First-principles data

SCAN run on TiNiCoAl intermetallic [F-43m] (remark: doubtful: a missing or small moment may come from starting with too little spin, or none) finished: DOS within ~0.2 eV of EF = 0.854 states/eV per atom, average vF = 2.864 10⁵ m/s
hybrid DFT (HSE06) run on SrPdAg4 intermetallic [P-6m2] finished: mean atomic volume = 21.4 A^3/atom
DFT (r2SCAN) run on LaRu2SiAs [I4mm], -0.5% biaxial strain in the (001) plane finished: computed band gap = 0.00 eV
DFT (r2SCAN) run on TaCr2 intermetallic [Fd-3m], -1% strain applied along the [111] axis finished: mean atomic volume = 13.6 A^3/atom; vs lab value: unstrained TaCr2 (P63/mmc): volume 14.11 Å³/atom (diffraction)
r2SCAN+D3(BJ) run on InSbS3 [Cmc2_1], lattice fixed to that of InAsS3 finished: average distance from each atom to its closest neighbor = 2.544 angstrom, average nearest-neighbor distance at the 3-coordinate Sb site = 2.522 angstrom
DFT (PBEsol) run on Zn2GaBiO6 (zinc gallium bismuth oxide) [R3] (remark: doubtful: the gap is so narrow that the bands may be inverted) finished: average electron effective mass = 0.16 mₑ
HSEsol+SOC run on Ca3CuAl3Si2 (calcium copper aluminum silicide) [P-62m] finished: computed band gap = 0.00 eV
optB88-vdW run on 2H-WSe2 [P6_3/mmc] finished: formation enthalpy = -0.54 eV atom⁻¹; vs lab value: formation enthalpy -185.5 kJ/mol (powder, 298.15 K, fluorine combustion calorimetry)
hybrid DFT (HSE06) run on MgSc2Se2Te2 [P1] finished: computed minimum direct band gap = 2.764 eV
DFT (r2SCAN) run on RhAgCu2 intermetallic [Fm-3m] finished: formation enthalpy = 0.12 eV atom⁻¹
DFT (r2SCAN) run on RbAu2AsSe4 [I222], pressure: 1.5 GPa finished: mean atomic volume = 28.3 A^3/atom
DFT (LDA) run on In4TeSeS2 [Cm] finished: formation enthalpy = -0.47 eV atom⁻¹
rVV10 run on 1T-VTe2 [P-3m1] finished: net magnetic moment μ = 0.40 Bohr magnetons per atom
DFT (r2SCAN) run on Zn3Al [I4/mmm] finished: mean atomic volume = 14.9 A^3/atom
hybrid DFT (HSE06) run on Ba8Si3GeO16 [Pm] finished: calculated density = 5.511 g cm⁻³, average distance from each atom to its closest neighbor = 1.941 angstrom, a = 7.517 angstrom, b = 5.844 angstrom, c = 10.37 angstrom, interaxial angle β in the conventional cell = 90.03 deg
hybrid DFT (HSE06) run on hexagonal La2O3 [P-3m1], +2.4% (10-10) biaxial strain finished: computed minimum direct band gap = 5.376 eV; vs lab value: La2O3 (C-form, Ia-3): optical gap 5.6 eV (film, onset of strong absorption, UV absorption edge)
PET-OMAD-S+D3(BJ) (machine-learned potential) run on Na2Li2CaP2 [R-3m], -2.4% uniaxial strain along [1-100], other dimensions held finished: strain energy Es = 3.393 meV atom⁻¹, uniaxial stress (tension positive) = -2.610 GPa
rev-vdW-DF2 run on CsIO3 [Pmn2_1] finished: computed minimum direct band gap = 3.228 eV; vs lab value: CsIO3 (R3m): band gap 4.2 eV (powder)
DFT (PBEsol) run on Cu2Zn3 intermetallic [P-3m1], lattice fixed to that of Cu2Al3 finished: ρ × λ parallel to the c axis = 7.637 10⁻¹⁶ Ω m²
DFT (LDA) run on ordered MgBr0.5I1.5 [Pm], +1.5% strain applied along the [010] axis (remark: without LO-TO splitting) finished: highest-frequency Γ mode without LO–TO splitting = 275 cm-1
hybrid DFT (HSE06) run on ScRhAu2 intermetallic [P4/mmm] finished: lowest ω_opt(Γ) (< 0 if imaginary) = 93.99 cm-1
DFT (PBEsol) run on MgCdZnO3 (magnesium cadmium zinc oxide) [P3m1], -1% (0001) biaxial strain finished: lowest ω_opt(Γ) (< 0 if imaginary) = 47.31 cm-1, average lattice thermal conductivity at 300 K = 15.25 W m⁻¹ K⁻¹, phonon thermal conductivity κph in the plane normal to c at 300 K = 19.01 W m⁻¹ K⁻¹, lattice thermal conductivity κL along c at 300 K = 7.717 W m⁻¹ K⁻¹, isotopically pure lattice thermal conductivity κ_pure at 300 K, averaged over x, y and z = 16.16 W m⁻¹ K⁻¹
DFT (r2SCAN) run on half-Heusler TiPtGe [F-43m], +1.5% (110) biaxial strain finished: calculated density = 9.799 g cm⁻³, average distance from each atom to its closest neighbor = 2.577 angstrom, shortest Pt–neighbor distance in the first coordination shell = 2.577 angstrom, longest Pt bond length in the first coordination shell = 2.604 angstrom, lattice strain Δd/d0 of the (110) planes = -1.286 %
HISS run on Al4CO4 [Cmc2_1], +1% (001) biaxial strain finished: computed minimum direct band gap = 5.918 eV